DFT results

[BLYP] MgY2ScAs (P4/mmm): volume = 31.0 Å³/atom
[r2SCAN-L] Zr2NbAu (P4/mmm, #123): volume = 20.2 Å³/atom
[r²SCAN] ordered Mg0.6Zn0.4O (C2/m, #12), -0.75% biaxial strain in the (010) plane: volume = 9.4 Å³/atom
[PET-MAD-S 1.6+D3(BJ) (machine-learned potential)] CaNiF6 (R-3, #148): volume = 12.7 Å³/atom
[PET-OMat-S (machine-learned potential)] AgCdGaSe3 (Cm): volume = 27.2 Å³/atom
[HSE06] Hf2Co3Al (R-3m): volume = 13.9 Å³/atom
[PET-OMAD-S (machine-learned potential)] MgCd3S4 (R3m), -1.5% biaxial strain in the (10-10) plane: volume = 23.9 Å³/atom
[HISS] Au2HgGeTe4 (I-42m, #121): volume = 31.0 Å³/atom
[PBEsol] Y2CuAl (P4/mmm, #123): volume = 21.4 Å³/atom
[HSE06] Ag3Cu (I4/mmm, #139): volume = 16.4 Å³/atom
[rMS-RPBEl] Cs6Au4BrCl (I4/mmm, #139): volume = 46.1 Å³/atom
[PET-OMat-S+D3(BJ) (machine-learned potential)] Ag2CaO4 (I41/a): volume = 12.7 Å³/atom
[r²SCAN] Na2Li2BaP2 (R-3m, #166): volume = 22.3 Å³/atom
[PBEsol] MgGa2PbN4 (I-42m): volume = 13.1 Å³/atom
[HSE06] NiAu2CuSn2 (Immm, #71): volume = 17.7 Å³/atom
[GAM] ZrNbZn6 (P4/mmm): volume = 16.4 Å³/atom
[PBEsol] Sb2S5 (Fdd2): volume = 36.1 Å³/atom
[r²SCAN] In2AlP3 (Cmc21, #36): volume = 23.8 Å³/atom
[HSE06] MgScTiCSn (Pmmm, #47), +0.75% uniaxial strain along [010]: volume = 16.8 Å³/atom
[PBEsol] YRhAu2 (I4/mmm, #139): volume = 17.7 Å³/atom
[r2SCAN+D3(BJ)-ATM] C49 hafnium digermanide, +0.75% biaxial strain in the (001) plane: volume = 17.8 Å³/atom; vs experiment: unstrained HfGe2 (Cmcm): volume 18.03 Å³/atom (diffraction)
[HSE06] SrO2 (Immm): volume = 15.2 Å³/atom; vs experiment: SrO2 (I4/mmm): volume 13.76 Å³/atom (diffraction)
[r²SCAN] ordered Si1.5Ge0.5C (Imm2, #44): volume = 13.1 Å³/atom
[HSE06] CsRbPb2F6 (Pm): volume = 26.2 Å³/atom
[LDA] Pt2CuIn (Fm-3m, #225): volume = 15.0 Å³/atom
[PBEsol] LiBa2CuAs2 (P-6m2, #187): volume = 25.1 Å³/atom
[BEEF-vdW] ordered Ta0.5Nb1.5Ni (Amm2, #38): volume = 15.7 Å³/atom
[PBEsol] Li6NO5I (F-43m, #216): volume = 10.7 Å³/atom
[HSE06] Sn3Te2I2 (C2/m, #12): volume = 39.0 Å³/atom
[HSE06] LaPtIrGe2 (I-4m2, #119): volume = 18.6 Å³/atom
[SevenNet-0+D3(BJ) (machine-learned potential)] zinc-blende beryllium sulfide (F-43m, #216), +0.75% biaxial strain in the (110) plane: volume = 14.1 Å³/atom
[PBEsol] HfRu2In (Immm): volume = 16.3 Å³/atom